First-principles data

As measured, unstrained O3PbTi (P4mm) has a volume of 12.63 Å³/atom (diffraction).
Task: estimate the DFT-PBEsol result for tetragonal O$_3$PbTi (P4mm, #99) (-0.75% strain applied along the [110] axis).
Answer: volume per atom 12.8 Å³/atom

Task: estimate the MACE-MPA-0 (machine-learned potential) result for Cd$_3$Ga$_3$SSb$_3$Se$_2$ (Cm, #8).
Answer: volume per atom 29.2 Å³/atom

Q: What does HSE06+D3(BJ) give for MoS$_4$Zr (Pmmn, #59) (+2.4% strain applied along the [100] axis)?
A: The volume per atom is 18.9 Å³/atom.

Task: estimate the DFT-PBEsol result for N$_3$TiW$_2$ (P6$_3$mc, #186).
Answer: heat of formation -0.63 eV atom⁻¹

Task: estimate the PET-MAD-S 1.6 (machine-learned potential) result for As$_4$SeTe$_3$Ti$_4$ (C2, #5).
Answer: v$_t$ (polycrystal) 2.884 km s⁻¹ and θ$_D$^el 349.5 K

Q: What does PET-MAD-S 1.6 (machine-learned potential) give for NbO$_{10}$P$_2$Sb (P4mm, #99) (under biaxial strain of -0.8% in the (001) plane)?
A: The E$_{strain}$ is 1.840 meV atom⁻¹ and the average of the two in-plane principal stresses (tension taken as positive) is -3.134 GPa.

Q: What does HISS give for Au3Cu (Pm-3m) (+1.2% shear strain between [110] and [001])?
A: The lowest zone-centre optic mode frequency (negative when imaginary) is 87.19 1/cm.

Q: What does rev-vdW-DF2+U give for As$_2$CuMn$_2$O$_8$ (P$\bar{1}$, #2) (in the CuZn$_2$As$_2$O$_8$ lattice)?
A: The maximum site-projected spin moment is 4.598 μ_B.

Task: estimate the DFT-PBEsol result for CaIn$_2$Se$_4$ (I422, #97) (remark: without LO-TO splitting).
Answer: highest optical phonon frequency at Γ 243 1/cm

Q: What does DFT-PBEsol give for AlGa$_3$N$_2$Sb$_2$ (Cmm2, #35) (in the Ga$_3$AlN$_2$As$_2$ lattice)?
A: The lowest zone-centre optic mode frequency (negative when imaginary) is -34.19 1/cm.

Q: What does SCAN give for AlC$_2$Hf (P4/mmm, #123) (uniaxial strain ∥ [001]: +2.4%, transverse dimensions constant)?
A: The average DOS within approximately ±0.2 eV of the Fermi level is 0.588 states/eV per atom, the avg. Fermi velocity v$_F$ is 4.535 10⁵ m/s, the E$_{strain}$ is 6.262 meV atom⁻¹ and the uniaxial stress σ (positive in tension) is 7.647 GPa.

Task: estimate the SevenNet-0 (machine-learned potential) result for Au$_3$Hf$_2$Rh (P4mm, #99) (-0.5% strain applied along the [110] axis) (remark: without LO-TO splitting).
Answer: highest optical phonon frequency at Γ 159 1/cm

Q: What does PBEsol+DMFT give for Ga$_4$Mn (Im$\bar{3}$m, #229) (under biaxial strain of -1% in the (001) plane)?
A: The largest long-lived d-shell local moment in the paramagnetic state is 0.670 μ_B, the largest instantaneous d-shell magnetic moment is 1.992 μ_B and the mass enhancement factor is 1.696.

Task: estimate the SevenNet-0 (machine-learned potential) result for OSc$_2$Zr (Cmmm, #65) (remark: doubtful: it relaxed to a cell whose proportions differ from the given one's by over 8%).
Answer: Hill shear modulus 27.24 GPa, E$_{Hill}$ 76.78 GPa, polycrystalline Poisson's ratio ν (Hill average) 0.409, aggregate compressional wave velocity V$_P$ 6.241 km s⁻¹, v$_t$ (polycrystal) 2.443 km s⁻¹ and θ$_D$^el 315.0 K

Q: What does DFT-PBEsol give for Al$_3$RhSc$_3$Si$_2$ (P$\bar{6}$2m, #189) (remark: without LO-TO splitting)?
A: The highest optical phonon frequency at Γ is 387 1/cm.

Q: What does GAM give for ordered CdSe$_{0.5}$Te$_{0.5}$ (P3m1, #156)?
A: The heat of formation is -0.45 eV atom⁻¹.

Q: What does r²SCAN+D3(BJ) give for Al$_2$In$_4$P$_3$Sb$_3$ (P3m1, #156)?
A: The volume per atom is 28.0 Å³/atom.

Task: estimate the PET-OMat-S (machine-learned potential) result for As$_3$BIn$_4$P$_2$ (R3m, #160) (remark: without LO-TO splitting).
Answer: highest optical phonon frequency at Γ 586 1/cm

Q: What does WC give for KRh2P2 (I4/mmm)?
A: The average DOS within approximately ±0.2 eV of the Fermi level is 0.314 states/eV per atom.

Task: estimate the evGW0@r²SCAN result for HgMg$_3$S$_3$Te (Pmm2, #25).
Answer: calculated minimum vertical band gap 2.243 eV

Task: estimate the DFT-r2SCAN result for Au$_6$CdPd (I4/mmm, #139).
Answer: lowest zone-centre optic mode frequency (negative when imaginary) 50.94 1/cm

Q: What does HISS give for YNiHgGe2 (I-4m2) (+2.25% biaxial strain in the (001) plane, other dimensions held)?
A: The lowest zone-centre optic mode frequency (negative when imaginary) is 24.41 1/cm.

Q: What does DFT-PBEsol give for InAgAs2 (P2/m) (remark: without LO-TO splitting)?
A: The highest optical phonon frequency at Γ is 217 1/cm.

Task: estimate the DFT-PBEsol result for CIn$_4$N$_2$O (I$\bar{4}$2m, #121).
Answer: volume per atom 15.9 Å³/atom